{"formula": "Ti2Na2As2O", "sg": "I4/mmm, no. 139", "xc": "r2SCAN+D4", "volume per atom [Å^3/atom]": 17.8}
{"formula": "Eu3Sb4S9", "sg": "Pnma, no. 62", "xc": "BLYP", "remark": "it relaxed far from the starting structure", "volume per atom [Å^3/atom]": 27.6, "measured": "volume 24.77 Å³/atom (diffraction)"}
{"formula": "Nb2Tl4S11", "sg": "P-1, no. 2", "xc": "r²SCAN", "volume per atom [Å^3/atom]": 26.7, "measured": "volume 25.44 Å³/atom (diffraction)"}
{"formula": "zinc-blende ZnS", "sg": "F-43m", "xc": "revPBE+D3", "volume per atom [Å^3/atom]": 19.2, "measured": "volume 20.51 Å³/atom (diffraction)"}
{"formula": "gold monoselenide", "sg": "C2/m, no. 12", "xc": "HSE", "volume per atom [Å^3/atom]": 28.1, "measured": "volume 23.02 Å³/atom (diffraction)"}
{"formula": "orthorhombic lanthanum indium oxide", "sg": "Pnma, no. 62", "xc": "optB88-vdW", "volume per atom [Å^3/atom]": 14.3, "measured": "volume 13.97 Å³/atom (295 K, diffraction)"}
{"formula": "hexagonal close-packed technetium", "xc": "AM05", "volume per atom [Å^3/atom]": 13.9, "measured": "volume 14.30 Å³/atom (diffraction)"}
{"formula": "rhombohedral elemental antimony", "xc": "BEEF-vdW", "volume per atom [Å^3/atom]": 34.2, "measured": "volume 30.20 Å³/atom (diffraction)"}
{"formula": "CsCl-type AuEr", "xc": "vdW-DF3-opt2", "volume per atom [Å^3/atom]": 22.0, "measured": "volume 21.94 Å³/atom (diffraction)"}
{"formula": "orthorhombic calcium dihydride", "xc": "AM05", "volume per atom [Å^3/atom]": 11.5, "measured": "volume 11.98 Å³/atom (diffraction)"}
{"formula": "CrB", "sg": "Cmcm", "xc": "r2SCANh", "volume per atom [Å^3/atom]": 8.3, "measured": "volume 8.55 Å³/atom (diffraction)"}
{"formula": "wolframite indium orthotantalate", "sg": "P2/c, no. 13", "xc": "PBEsol, at 300 K with vibrations, on the crystal relaxed again in that", "volume per atom [Å^3/atom]": 12.2, "measured": "volume 11.98 Å³/atom (diffraction)"}
{"formula": "geikielite (magnesium metatitanate)", "xc": "LAK", "volume per atom [Å^3/atom]": 10.3, "measured": "volume 10.25 Å³/atom (diffraction)"}
{"formula": "rock salt strontium monotelluride", "sg": "Fm-3m, no. 225", "xc": "revPBE", "volume per atom [Å^3/atom]": 39.1}
{"formula": "GaGd4SbS9", "sg": "Aea2, no. 41", "xc": "GGA-PBEsol", "volume per atom [Å^3/atom]": 21.5, "measured": "volume 22.16 Å³/atom (293 K, diffraction)"}
{"formula": "Rb(H2SeO3)(HSeO3)", "sg": "P212121", "xc": "DFT-LDA", "volume per atom [Å^3/atom]": 12.4, "measured": "volume 13.84 Å³/atom (diffraction)"}
{"formula": "NiCeC2", "sg": "Amm2, no. 38", "xc": "RPBE", "volume per atom [Å^3/atom]": 13.4}
{"formula": "BGSe", "sg": "Pc, no. 7", "xc": "revTPSS", "volume per atom [Å^3/atom]": 26.6, "measured": "volume 26.01 Å³/atom (93 K, diffraction)"}
{"formula": "Re2P", "sg": "Pnma, no. 62", "xc": "rVV10", "volume per atom [Å^3/atom]": 14.2, "measured": "volume 13.62 Å³/atom (diffraction)"}
{"formula": "Cd3As2", "sg": "I41/acd", "xc": "r2SCAN+D3", "volume per atom [Å^3/atom]": 25.4, "measured": "volume 25.36 Å³/atom (100 K, diffraction)"}
{"formula": "chalcopyrite magnesium silicon diphosphide", "xc": "r²SCAN", "volume per atom [Å^3/atom]": 20.8, "measured": "volume 20.65 Å³/atom (diffraction)"}
{"formula": "PtZr", "sg": "Cmcm, no. 63", "xc": "PBE0", "volume per atom [Å^3/atom]": 19.0, "measured": "PtZr (Pm-3m): volume 18.13 Å³/atom (diffraction)"}
{"formula": "monoclinic gallium(II) telluride", "xc": "vdW-DF3-opt2", "volume per atom [Å^3/atom]": 30.3, "measured": "volume 29.94 Å³/atom (diffraction)"}
{"formula": "alpha-tricadmium diphosphide", "sg": "P4_2/nmc, no. 137", "xc": "LAK", "volume per atom [Å^3/atom]": 25.1, "measured": "Cd3P2 (Pn-3m): volume 22.25 Å³/atom (diffraction)"}
{"formula": "NaInTe2O6", "sg": "Pbca, no. 61", "xc": "MS2", "volume per atom [Å^3/atom]": 14.9, "measured": "volume 14.96 Å³/atom (298 K, diffraction)"}
{"formula": "PGO", "sg": "P3, no. 143", "xc": "PBE0", "volume per atom [Å^3/atom]": 17.6, "measured": "volume 16.76 Å³/atom (diffraction)"}
{"formula": "rock-salt TaC", "sg": "Fm-3m", "xc": "optB86b-vdW", "volume per atom [Å^3/atom]": 11.1, "measured": "volume 11.04 Å³/atom (diffraction)"}
{"formula": "tetragonal CsPb2Br5", "sg": "I4/mcm", "xc": "r2SCAN+rVV10", "volume per atom [Å^3/atom]": 33.5}
{"formula": "Yb-211 (CuYb2BaO5)", "xc": "DFT-LDA", "volume per atom [Å^3/atom]": 12.6, "measured": "volume 13.28 Å³/atom (diffraction)"}
{"formula": "Heusler SnNbNi2", "xc": "PBE+D3", "volume per atom [Å^3/atom]": 14.4, "measured": "volume 14.58 Å³/atom (diffraction)"}
{"formula": "FeSb2O4", "sg": "P42/mbc", "xc": "HSEsol", "volume per atom [Å^3/atom]": 15.3, "measured": "volume 15.60 Å³/atom (diffraction)"}
{"formula": "ZrI3", "sg": "Pmmn", "xc": "r²SCAN", "volume per atom [Å^3/atom]": 41.8, "measured": "ZrI3 (P63/mcm): volume 37.78 Å³/atom (diffraction)"}